Computed values

We ran r²SCAN on MoN2 (P-6m2) (-3% biaxial strain in the (0001) plane) and found that its lowest q = 0 optical phonon frequency ν<sub>opt</sub> (minus sign if imaginary) is 597.8 cm-1, its lattice thermal conductivity at room temperature, averaged over x, y and z is 203.1 W/(m K), its κ<sub>L</sub> (⊥ c, 300 K) is 180.8 W/(m K) and its lattice thermal conductivity (κ<sub>xx</sub> + κ<sub>yy</sub> + κ<sub>zz</sub>)/3 at room temperature with one isotope per element is 290.0 W/(m K).
When carbon dioxide-I (at 2 GPa) is calculated with GLLB-SC, the calculated minimum direct band gap is 11.41 eV.
We ran HSE on ScGa<sub>2</sub>AlN<sub>4</sub> (I-4) (remark: doubtful: it includes the strain energy of another functional's geometry) and found that its E<sub>f</sub> is -1.0 eV per atom.
In experiments on unstrained MnPd (P4/mmm), the ordered moment is 4.4 μB (for Mn, neutron diffraction). When B2 MnPd (under biaxial strain of +2.4% in the (001) plane) is calculated with r²SCAN (remark: not the ground state), the DOS near E<sub>F</sub> (about ±0.2 eV) is 0.372 states/eV per atom, the spin polarisation of the electronic states near the Fermi level is -32.70 %, the maximum local spin moment is 4.241 μ_B and the mean biaxial stress (tension positive) is 1.195 GPa.
When CsRbH<sub>2</sub>S<sub>2</sub> (Pm) (biaxially strained by +1.5% in the (100) plane, cell otherwise fixed) is calculated with GGA-PBEsol, the calculated band gap is 3.0 eV.
We ran GGA-PBEsol on NaLiCo<sub>2</sub>O<sub>4</sub> (R-3m) (superlattice period 1 + 1) and found that its conduction-band effective mass is 1.26 m0.
When CsRbCdSnCl<sub>6</sub> (R3) is calculated with DD-r2SCANH, the calculated band gap is 4.0 eV.
Experimentally, unstrained MgO (rocksalt, Fm-3m) has a highest zone-centre phonon of 396.5 cm⁻¹ (single crystal, 295 K, infrared reflectance). We ran MACE-MPA-0 (machine-learned potential) on magnesium oxide (R3m) (in the unit cell of ZnO) (remark: without LO-TO splitting) and found that its top zone-centre optical mode is 582 cm-1.
When Cu2HgI4 (I-42m) is measured, the volume is 32.45 Å³/atom (diffraction). When β-copper(I) tetraiodomercurate(II) (I-42m) is calculated with r2SCAN+D3(BJ), the mean atomic volume is 32 Å³/atom.
When TiMoCN (P31m) (on the lattice of HfMoCN) is calculated with DFT-LDA, the DOS near E<sub>F</sub> (about ±0.4 eV) is 0.493 states/eV per atom.
We ran HISS+SOC on TaZn2Al (P4/mmm) and found that its calculated band gap is 0.0 eV.
When MgZnSeTe (R3m) is calculated with GLLB-SC, the directionally averaged hole effective mass (harmonic mean) is 0.289 m0.